Calculated properties

* CdSc<sub>2</sub>Te<sub>4</sub> (space group I-4): SevenNet-l3i5 (machine-learned potential) c<sub>44</sub> 10.41 GPa, polycrystalline Poisson's ratio ν (Hill average) 0.332, isotropic aggregate V<sub>P</sub> 2.657 km/s, transverse wave speed c<sub>T</sub> in a polycrystalline solid 1.332 km/s, elastic Debye temperature θ<sub>D</sub> 132.6 K
* Ge (space group I4/mmm): MACE-MPA-0+D3(BJ) (machine-learned potential) c<sub>44</sub> 23.38 GPa, polycrystalline Poisson's ratio ν (Hill average) 0.328, H<sub>V</sub> (empirical estimate) 3.615 GPa, isotropic aggregate V<sub>P</sub> 4.347 km/s, transverse wave speed c<sub>T</sub> in a polycrystalline solid 2.200 km/s, elastic Debye temperature θ<sub>D</sub> 253.2 K; vs observed: Ge (Fd-3m): Poisson's ratio = 0.28, longitudinal speed of sound = 5400 m/s (low frequency); Ge (cubic, Fd-3m): transverse speed of sound = 3.207 km/s (0 K); Ge (diamond type, Fd-3m): Debye temperature = 360 K; Ge (diamond, Fd-3m): Knoop hardness = 800 kgf/mm² (298 K)
* Fe6PtNi (space group P4/mmm): EAM (force field) (remark: doubtful: it relaxed to a cell whose proportions differ from the given one's by over 8%) c<sub>44</sub> 124.1 GPa
* PbSiGe<sub>2</sub> (space group P3m1): PET-OMAD-S (machine-learned potential) c<sub>44</sub> 17.08 GPa
* HgBe<sub>4</sub>Te<sub>5</sub> (space group I-4): PET-OMat-S (machine-learned potential) c<sub>44</sub> 38.68 GPa, polycrystalline Poisson's ratio ν (Hill average) 0.257, isotropic aggregate V<sub>P</sub> 3.958 km/s, transverse wave speed c<sub>T</sub> in a polycrystalline solid 2.264 km/s, elastic Debye temperature θ<sub>D</sub> 256.2 K
* NiRu (space group P4/mmm): MACE-MPA-0 (machine-learned potential) c<sub>44</sub> 159.8 GPa, polycrystalline Poisson's ratio ν (Hill average) 0.307, isotropic aggregate V<sub>P</sub> 6.152 km/s, transverse wave speed c<sub>T</sub> in a polycrystalline solid 3.243 km/s, elastic Debye temperature θ<sub>D</sub> 465.7 K
* YGaN<sub>2</sub> (space group R-3m): PET-OMAD-S+D3(BJ) (machine-learned potential) (remark: doubtful: the cell is unstable against strain in DFT) c<sub>44</sub> 63.55 GPa, polycrystalline Poisson's ratio ν (Hill average) 0.373, isotropic aggregate V<sub>P</sub> 6.074 km/s, transverse wave speed c<sub>T</sub> in a polycrystalline solid 2.737 km/s, elastic Debye temperature θ<sub>D</sub> 407.0 K
* wurtzite InSb (space group P6<sub>3</sub>mc): revPBE (remark: doubtful) c<sub>44</sub> 15.32 GPa, polycrystalline Poisson's ratio ν (Hill average) 0.281, H<sub>V</sub> (empirical estimate) 2.653 GPa, isotropic aggregate V<sub>P</sub> 3.303 km/s, transverse wave speed c<sub>T</sub> in a polycrystalline solid 1.823 km/s, elastic Debye temperature θ<sub>D</sub> 181.3 K; vs observed: InSb (F-43m): Poisson's ratio = 0.298 (isotropic average of measured elastic constants), longitudinal speed of sound = 3.7 km/s, transverse speed of sound = 1.91 km/s (293 K), Debye temperature = 200 K (calorimetric, limit at 0 K); InSb (sphalerite, F-43m): Knoop hardness = 2.2 GPa (25 g load)